First-principles data

When monoclinic ordered LaAl0.5In1.5Te3 (Cm) is calculated with optB86b-vdW (remark: doubtful: it includes the strain energy of another functional's geometry), the formation energy per atom is -0.7 eV/atom.
When anatase TiO2 (I41/amd) (+1.5% uniaxial strain along [110]) is calculated with Buckingham (force field), the mean atomic volume is 11 Å3/atom. In experiments on unstrained TiO2 (I41/amd), the volume is 12.01 Å³/atom (diffraction).
When RbNaZnF6 (P312) (on the lattice of RbNaHgF6) is calculated with optPBE-vdW (remark: doubtful: a missing or small moment may come from starting with too little spin, or none), the calculated band gap is 0.0 eV.
We ran HSE06 on rhombohedral Ir2Cu2Pd (R-3m) and found that its lowest zone-center optical phonon frequency (negative if imaginary) is 54.48 1/cm.
We ran DSH on Al2BAs3 (I-4m2) (+1.5% biaxial strain in the (001) plane) and found that its calculated band gap is 1.5 eV.
When Cu2HgSnS2Se2 (Fmm2) is calculated with r²SCAN, the lowest zone-center optical phonon frequency (negative if imaginary) is 36.50 1/cm, the direction-averaged lattice contribution to the thermal conductivity at 300 K is 1.768 W m⁻¹ K⁻¹ and the direction-averaged lattice contribution to the thermal conductivity at 300 K with every element isotopically pure is 1.777 W m⁻¹ K⁻¹.
When Be4Se3S (I4mm) is calculated with r²SCAN (remark: doubtful: it includes the strain energy of another functional's geometry), the mixing energy relative to BeSe and BeS in the P4/nmm structure is 2.812 meV atom⁻¹.
We ran LAK on hexagonal BaPdO3 (P6_3mc) and found that its formation energy per atom is -1.7 eV/atom.